Crystal	Space group	Case	Method	Remark	Result	experiment
Cu2MgSc2	P4/mbm, #127	(221) slab	r²SCAN	-	surface energy 1.4 J/m2	-
tetragonal barium tungsten oxide	-	-	r²SCAN	-	density 6.33 g/cm³; energy above competing phases -91 meV/atom; cohesive energy 6.44 eV/atom	density = 6.35 g/cm³ (tetragonal)
TiSc2C2	P-3m1, #164	-	r²SCAN	the magnetic order is undecided	net moment 0.1 μB/atom	-
Pd7Te	Fm-3m, #225	-	r²SCAN	-	energy of formation -0.1 eV/atom	-
W2CuBiO8	P2/c, #13	-	HSE	-	computed band gap 2.4 eV	W2CuBiO8 (P1): band gap = 1.97 eV (powder, band-edge photoluminescence)
Ti2ScN	Cmmm, #65	-	r²SCAN	-	density 4.25 g/cm³; energy above competing phases 77 meV/atom; cohesive energy 5.57 eV/atom; states at Fermi level 0.88 per eV per atom	-
NiAs-type PtSn	P63/mmc	(20-21) surface	GGA-PBEsol	-	surface energy 1.3 J/m2	-
InZnCd4Cu2S8	P-42m, #111	-	r²SCAN	-	largest atomic moment 0.31 μB; magnetisation 0.00 T; size of the spin polarisation at Fermi level 0.00 %; lead of parallel spins over the best other order -7 meV per magnetic atom	-
GaSrLiN2	P-1, #2	-	r²SCAN	-	energy of formation -0.7 eV/atom	-
Na14Tl	P42/mnm	-	r²SCAN	-	energy of formation 0.0 eV/atom	-
SrIn2O4	Pnma	-	HSE	-	computed band gap 3.5 eV	band gap = 3.6 eV (tunnel structure)
trinickel silicide	Pm-3m, #221	(221) slab, non-spin-polarized	r²SCAN	-	surface energy 2.4 J/m2	-
SnZr2O2	I4/mmm, #139	-	r²SCAN	-	volume 16 Å³/atom	-
wurtzite-stannite CdCu2SiSe4	-	(010) slab	r²SCAN	-	surface energy 0.2 J/m2	-
Ca3Cd7(OH)10Cl10	P2/m	(001) surface	DD-RSH-CAM, as a correction to r²SCAN+rVV10	-	ionisation energy by DD-RSH-CAM 10.21 eV; electron affinity by DD-RSH-CAM 5.82 eV	-
InPtCaLi	F-43m, #216	-	r²SCAN	-	net moment 0.0 μB/atom	-